When TaVC (No. 156) is calculated with PET-MAD-S 1.6 (machine-learned potential), the lowest q = 0 optical phonon frequency ν_opt (minus sign if imaginary) is 167.6 1/cm.

We ran GGA-PBEsol on CsCl-type CaPd and found that its cell volume per atom is 20.9 Å3/atom.

We ran GGA-PBEsol on rutile-type SiO2 and found that its cell volume per atom is 7.9 Å3/atom. Measurements on it find a volume of 7.75 Å³/atom (diffraction).

When wurtzite BP is calculated with GGA-PBEsol, the calculated band gap Eg is 0.83 eV. When BP (F-43m) is measured, the band gap is 2.0 eV (298 K).

We ran PET-OMAD-S (machine-learned potential) on dolomite (CaMgC2O6) and found that its incompressibility is 93 GPa. As measured, it has a bulk modulus of 90.7 GPa (dolomite, ordered, powder, 298 K, high-pressure synchrotron X-ray diffraction).

We ran GGA-PBEsol on sphalerite (ZnS) and found that its lattice parameter along the a axis is 5.351 angstrom, its ρ_calc is 4.225 g/cm^3, its mean NN distance is 2.317 angstrom, its distance from sulfur to the closest atom in its first coordination shell is 2.317 angstrom and its distance from sulfur to the furthest atom in its first coordination sphere is 2.317 angstrom. In the lab, ZnS (F-43m) shows a = 5.41 Å (cubic, 300 K) and a density of 4 g/cm³ (sphalerite, natural, 1.18 wt% Fe).

We ran GGA-PBEsol on TiN (at 1.5 GPa) and found that its lattice parameter along the a axis is 4.197 angstrom, its ρ_calc is 5.559 g/cm^3, its mean NN distance is 2.099 angstrom, its distance from nitrogen to the closest atom in its first coordination shell is 2.099 angstrom, its distance from nitrogen to the furthest atom in its first coordination sphere is 2.099 angstrom and its volume change is -0.488 %. Measurements on TiN (Fm-3m) at ambient pressure find a = 4.23 Å and a density of 5.43 g/cm³ (theoretical density).

When L12 AlCu3 (Pm-3m) is calculated with EAM (force field), the ΔH_mix from the Fm-3m end members Cu and Al is -236.5 meV per atom.

When NiB (Cmcm) (-1.2% biaxial strain in the (100) plane) is calculated with DFT-LDA, the cell volume per atom is 7.6 Å3/atom. Experiment gives unstrained NiB (Cmcm) a volume of 8.02 Å³/atom (diffraction).

When TiCrC2 (No. 166) is calculated with r²SCAN, the cell volume per atom is 9.2 Å3/atom.

We ran GGA-PBE on TaNbRu2 (No. 123) and found that its mean density of states in a window of roughly ±0.2 eV centred on EF is 0.901 states/eV per atom and its Fermi velocity averaged over the Fermi surface is 3.815 10⁵ m/s.

When B3N2P (No. 119) is calculated with AM05 (remark: without LO-TO splitting), the top zone-centre optical mode is 1038 1/cm.

We ran GGA-PBE on B2 RuGa (at 1.5 GPa) and found that its mean density of states in a window of roughly ±0.2 eV centred on EF is 0.950 states/eV per atom and its Fermi velocity averaged over the Fermi surface is 4.578 10⁵ m/s.

We ran LAK on CdPbSnSe3 (No. 156) (remark: doubtful) and found that its average electron effective mass is 0.32 m₀.

We ran GGA-PBEsol on InB2N3 (P3m1) and found that its incompressibility is 230 GPa.

When PtS (P42/mmc) (+3% uniaxial strain along [001]) is calculated with r²SCAN, the calculated lowest direct band-gap energy E_dir is 0.479 eV. When unstrained PtS (tetragonal, B17, P42/mmc) is measured, the optical gap is 0.8 eV (polycrystal).